C8H10Br2 (C2/c): theory against experiment

Volume. Calculations give 10.26 Å³/atom with r²SCAN+rVV10. Experiment gives 11.16 Å³/atom (298 K, diffraction).